When Y3Pt2Ga (P4/mmm) is calculated with rev-vdW-DF2, the cell volume per atom is 21.7 A^3/atom.

We ran PBEsol on FrYSe₂ (R-3m) and found that its cell volume per atom is 32.0 A^3/atom.

We ran rVV10 on P₂Te₃ (C2/m) and found that its cell volume per atom is 28.4 A^3/atom.

We ran PBEsol on TiZn₂Si (P4/mmm) ((001) in-plane biaxial strain of +1%) and found that its cell volume per atom is 14.0 A^3/atom.

We ran PET-OMat-S (machine-learned potential) on RbPbSbCl₆ (P312) (pressure: 1 GPa) and found that its cell volume per atom is 34.3 A^3/atom.

When LaPd3Si (P4mm) is calculated with MACE-MPA-0 (machine-learned potential), the cell volume per atom is 19.0 A^3/atom.

We ran PBEsol+D4 on Cs₃SeO₄F (P-43m) and found that its cell volume per atom is 23.6 A^3/atom.

When BaGa (R-3m) (-1.5% uniaxial deformation along [11-20]) is calculated with r²SCAN, the cell volume per atom is 39.0 A^3/atom.

When Al2BP3 (P3m1) is calculated with MS-B86bl, the cell volume per atom is 17.8 A^3/atom.

We ran r²SCAN on SbNbO₄ (Cmc2₁) and found that its cell volume per atom is 13.9 A^3/atom. Measurements on SbNbO4 (Pna21) find a volume of 13.47 Å³/atom (diffraction).

We ran PBEsol on LaPd₂Cd (R-3m) and found that its cell volume per atom is 21.3 A^3/atom.

When MnIn₂ (P4/mmm) is calculated with PBEsol, the cell volume per atom is 20.3 A^3/atom.

We ran r²SCAN+SOC on CuZnIn₂ (P6₃/mmc) and found that its cell volume per atom is 19.8 A^3/atom.

We ran vdW-DF3-opt2 on Y₂CuPd (Fm-3m) and found that its cell volume per atom is 20.7 A^3/atom.

When LiHg₂BSe₄ (I-4) is calculated with PBE0, the cell volume per atom is 22.9 A^3/atom.

When Y3InC (Pm-3m) is calculated with PET-OMAD-S (machine-learned potential), the cell volume per atom is 23.0 A^3/atom.

When Nb₅RuCN₅ (P3m1) is calculated with r²SCAN, the cell volume per atom is 10.9 A^3/atom.

When Ra3Sr2CaSe3Te3 (Cm) is calculated with PBEsol, the cell volume per atom is 36.3 A^3/atom.

We ran r²SCAN on CsIO₃ (R3m) and found that its cell volume per atom is 20.5 A^3/atom. Experimentally, it has a volume of 20.37 Å³/atom (296 K, diffraction).

When KAgC₂ (P4/mmm) ((110) in-plane biaxial strain of -2.25%) is calculated with PET-OMat-S (machine-learned potential), the cell volume per atom is 24.2 A^3/atom.

We ran r²SCAN+rVV10 on RhNiCuAl₃ (P4mm) and found that its cell volume per atom is 12.5 A^3/atom.

When In₂Al₅P₃Sb₄ (R3m) is calculated with r²SCAN50, the cell volume per atom is 26.1 A^3/atom.

We ran PET-OMat-S (machine-learned potential) on Hf₂V₃Ni (R-3m) and found that its cell volume per atom is 15.7 A^3/atom.

We ran PET-OMAD-S (machine-learned potential) on Ba4SSe3 (P4/mmm) and found that its cell volume per atom is 34.5 A^3/atom.

When PtSi (P4/nmm) is calculated with AM05, the cell volume per atom is 14.2 A^3/atom. Experimentally, PtSi (Pnma) has a volume of 14.79 Å³/atom (diffraction).

When WAg₂Ni (Pmmm) is calculated with HSE06, the cell volume per atom is 15.1 A^3/atom.

When Ta₃MoW₄ (P4/mmm) is calculated with HSE06, the cell volume per atom is 16.4 A^3/atom.

We ran PBEsol on AuBiO4 (I-4) and found that its cell volume per atom is 15.8 A^3/atom.

We ran HISS on TiMo2N (P4/nmm) and found that its cell volume per atom is 12.5 A^3/atom.

When Mg2CuAu4 (I4/mmm) is calculated with r²SCAN+rVV10, the cell volume per atom is 17.4 A^3/atom.

When Fe₃GaAl₂ (P4/mmm) ((001) in-plane biaxial strain of -1.2%) is calculated with PBEsol, the cell volume per atom is 11.4 A^3/atom.

When Ag2Si (Immm) is calculated with PBEsol, the cell volume per atom is 16.0 A^3/atom.